DFT results

As measured, Fe2AlB2 (Cmmm) has a = 2.926, b = 11.032, c = 2.868 Å (powder XRD, on the paper's own axes).
Task: estimate the r²SCAN result for Fe2AlB2 (space group Cmmm) (+3.6% uniaxial strain along [100]).
Answer: lattice constant a 2.996 Å, lattice constant b 10.85 Å, lattice constant c 2.839 Å, density 5.767 g/cm³, mean distance to the nearest neighbour 2.009 Å and shortest distance from B to its first shell of neighbours 1.770 Å

Task: estimate the r²SCAN result for HfSc5N6 (space group C2/m) (ε_[100] = -1.5%, uniaxial).
Answer: lattice constant a 5.438 Å, lattice constant b 9.586 Å, lattice constant c 5.524 Å, density 5.950 g/cm³, mean distance to the nearest neighbour 2.223 Å and shortest distance from Hf to its first shell of neighbours 2.203 Å

Task: estimate the GGA-PBEsol result for In3AlRh2Cu2Fe4Hf4 (space group Fmm2).
Answer: lattice constant a 8.753 Å, lattice constant b 8.780 Å, lattice constant c 12.56 Å, density 11.29 g/cm³, mean distance to the nearest neighbour 2.634 Å and shortest distance from Al to its first shell of neighbours 2.567 Å

Q: What does HSE give for PdCs2F3Br (space group Amm2)?
A: The lattice constant a is 4.169 Å, the lattice constant b is 10.71 Å, the lattice constant c is 8.582 Å, the density is 4.413 g/cm³, the mean distance to the nearest neighbour is 2.349 Å and the shortest distance from Pd to its first shell of neighbours is 1.970 Å.

Q: What does HSE06+D3 give for C3BrN (space group P21/m)?
A: The lattice constant a is 5.214 Å, the lattice constant b is 6.453 Å, the lattice constant c is 6.098 Å, the density is 2.110 g/cm³, the mean distance to the nearest neighbour is 1.300 Å and the β of the conventional cell is 94.53 °.

Task: estimate the r²SCAN result for Ge3Si3C2 (space group Pm).
Answer: lattice constant a 5.948 Å, lattice constant b 3.515 Å, lattice constant c 6.205 Å, density 4.176 g/cm³, mean distance to the nearest neighbour 1.989 Å and β of the conventional cell 91.01 °

Q: What does r²SCAN give for Sc2FeVO6 (space group R3) (-1.6% biaxial strain in the (0001) plane)?
A: The lattice constant a is 5.112 Å, the lattice constant c is 14.17 Å, the density is 4.548 g/cm³, the mean distance to the nearest neighbour is 1.970 Å, the shortest distance from O to its first shell of neighbours is 1.947 Å and the longest distance from O to its first shell of neighbours is 2.184 Å.

Task: estimate the r²SCAN result for Sc4GeSe3 (space group Fmmm).
Answer: lattice constant a 7.736 Å, lattice constant b 7.739 Å, lattice constant c 11.03 Å, density 4.924 g/cm³ and mean distance to the nearest neighbour 2.702 Å

Task: estimate the r²SCAN result for Ga4CaO7 (space group C2/c) (ε_[010] = +1.5%, uniaxial).
Answer: lattice constant a 13.06 Å, lattice constant b 9.284 Å, lattice constant c 5.615 Å, density 4.346 g/cm³, mean distance to the nearest neighbour 1.876 Å and shortest distance from Ga to its first shell of neighbours 1.814 Å

Q: What does r²SCAN give for SnFeLaN (space group P4/nmm) (ferromagnetic (001) planes stacked antiferromagnetically)?
A: The lattice constant a is 3.867 Å, the lattice constant c is 9.948 Å, the density is 7.310 g/cm³ and the mean distance to the nearest neighbour is 2.324 Å.

Q: What does r²SCAN give for Ga4Ag2YCa (space group Amm2)?
A: The lattice constant a is 6.632 Å, the lattice constant b is 4.554 Å, the lattice constant c is 10.37 Å, the density is 6.612 g/cm³, the mean distance to the nearest neighbour is 2.733 Å and the shortest distance from Y to its first shell of neighbours is 3.049 Å.

In experiments on unstrained Bi2PbS4 (galenobismutite, Pnma), the density is 7.136 g/cm³ (polycrystal).
Task: estimate the r2SCAN+rVV10 result for Bi2PbS4 (space group R-3m) (-2% equibiaxial strain in (0001)).
Answer: lattice constant a 3.982 Å, lattice constant c 39.23 Å, density 6.965 g/cm³, mean distance to the nearest neighbour 2.808 Å, shortest distance from S to its first shell of neighbours 2.715 Å and longest distance from S to its first shell of neighbours 2.970 Å